compound	space group	case	functional	remark	result	experiment
monoclinic Pt3Ag2Cu2	C2/m	-	DFT (PBEsol)	-	volume 14.5 Å³/atom	-
cubic La6Al2NO	Fm-3m	-	M11-L	doubtful	density of states within about 0.2 eV of the Fermi level 0.478 states/eV per atom	-
C7H7NO2Te4	P21/c	-	rMS-RPBEl	-	hole mass (harmonic mean over directions) 1.431 m_e	-
rhombohedral Pb4Zn3Se7	R3m	pressure: 2 GPa	DFT (PBEsol)	-	change in volume -2.961 %	-
trigonal WMo3S4Se2Te2	P3m1	P3m1 site ordering, fraction of unlike pairs = 4%	r2SCAN+D3(BJ)	-	energy relative to the P3m1 order with 0% unlike pairs -0.033 meV/atom	-
TiAg6Al5	Cmmm	-	SOGGA	-	calculated band gap 0.00 eV	-
full-Heusler VCo2Si	-	-	HSE06 hybrid DFT	-	net magnetic moment 0.75 μB/atom	-
triclinic C26H26S2	P-1	pressure: 2 GPa	optB88-vdW	-	mean electron effective mass 2.72 m_e	-
trigonal Li2MgNi3H9	P-3m1	+1.5% biaxial strain parallel to (0001)	r2SCAN meta-GGA	-	calculated band gap 0.00 eV	-
monoclinic TiWNi2Si2	P2_1/m	-	vdW-DF3-opt2	-	density of states within about 0.4 eV of the Fermi level 0.625 states/eV per atom	-
SeS	P1	at 3 GPa	r2SCAN+D3(BJ)	-	volume 22.2 Å³/atom	-
trigonal Mg2Hf4CN	P-3m1	-	PET-OMAD-S (machine-learned potential)	-	elastic constant C44 45.39 GPa; Poisson's ratio (Hill average) 0.249; longitudinal speed of sound in a polycrystal 4.282 km/s; transverse speed of sound in a polycrystal 2.475 km/s; elastic Debye temperature 316.8 K	-
monoclinic Ga2SeSTe	Cc	-	PET-MAD-S 1.6 (machine-learned potential)	-	volume 27.4 Å³/atom	-
orthorhombic CdSn3Zn2O6	Cmm2	-	MS1	doubtful: it includes the strain energy of another functional's geometry	formation energy -1.07 eV/atom	-
Li2SnO3	Cmc21	-	DFT (PBEsol)	-	static dielectric constant 7.9	-
BaTi2O5	Pnma	+0.75% biaxial strain in the (100) plane	DFT (PBEsol)	-	mean electron effective mass 1.86 m_e	-
Ti5Mo4	P-3m1	+2.4% biaxial strain in the (10-10) plane, other dimensions held	MS-B86bl	-	calculated band gap 0.00 eV	-
orthorhombic BaSr2MgTe4	Imma	-	SevenNet-l3i5 (machine-learned potential)	-	shear modulus (Hill average) 13.85 GPa; Young's modulus (Hill average) 36.40 GPa; highest zone-centre vibration of the computed cell 155.5 cm⁻¹; energy relative to the P2/m order with 46% unlike pairs 0.021 meV/atom; Poisson's ratio (Hill average) 0.315; longitudinal speed of sound in a polycrystal 3.287 km/s	-
Zr3TiSb4	P-3m1	-	DFT (PBEsol)	-	volume 23.3 Å³/atom	-
Ca2Cu3PdGe2P2	C2	+0.8% biaxial strain in the (001) plane	DFT (PBEsol)	-	volume 16.4 Å³/atom	-
HgCoC4N4Se4	I-4	-0.8% biaxial strain in the (001) plane	DFT (PBEsol)	doubtful: it relaxed to a cell whose proportions differ from the given one's by over 8%	hole mass (harmonic mean over directions) 1.925 m_e; largest spin moment on one atom 2.248 μB; energy relative to the unstrained cell 0.145 meV/atom; mean in-plane stress, positive in tension -0.109 GPa	-
trigonal Pb2Si5C	P3m1	-	HSE06 hybrid DFT	-	density of states within about 0.2 eV of the Fermi level 0.197 states/eV per atom	-
triclinic C10H14FeN4O12	P-1	pressure: 8 GPa	mBJ	doubtful: the run may have ended in a false, metastable or unconverged electronic or spin state	largest spin moment on one atom 1.901 μB	-
monoclinic In3GeBi	P2_1/m	using the In3SnBi cell parameters	DFT-LDA	doubtful	density of states within about 0.2 eV of the Fermi level 0.318 states/eV per atom	-
hexagonal Fe3N	P6_322	spin-parallel state	r2SCAN meta-GGA	-	largest spin moment on one atom 2.567 μB	Fe3N (P6322): ordered moment = 2.2 μB (powder, for Fe, 4.2 K, time-of-flight neutron diffraction)
tetragonal Mn2PtIn3	P4/mmm	using the Mn2NiIn3 cell parameters	DFT-LDA	-	density of states within about 0.2 eV of the Fermi level 0.677 states/eV per atom; spin polarisation near the Fermi level -4.75 %; largest spin moment on one atom 2.988 μB	-
WCrSe6	P4/nmm	-	LAK	doubtful: it includes the strain energy of another functional's geometry	formation energy 0.28 eV/atom	-
MoSeTe	P3m1	on the lattice of MnSeTe	rVV10	-	calculated band gap 0.00 eV	-
orthorhombic SnS	Imm2	under uniaxial strain of -2% in the [001] direction	vdW-DF3-opt1	-	energy relative to the unstrained cell 1.975 meV/atom; uniaxial stress, positive in tension -1.271 GPa	-
hexagonal CoNiPd2	P-6m2	-	MACE-MPA-0 (machine-learned potential)	-	shear modulus (Hill average) 69.10 GPa; Young's modulus (Hill average) 182.3 GPa; elastic constant C11 268.6 GPa; elastic constant C12 137.2 GPa; elastic constant C13 97.74 GPa; elastic constant C33 308.0 GPa	-
KLi2InF6	R-3	-	HSE06 hybrid DFT	-	calculated smallest direct gap 7.853 eV	-
tetragonal Sr2PtCoSi2	P-4m2	+0.8% biaxial strain parallel to (001)	HSE06 hybrid DFT	-	calculated band gap 0.00 eV	-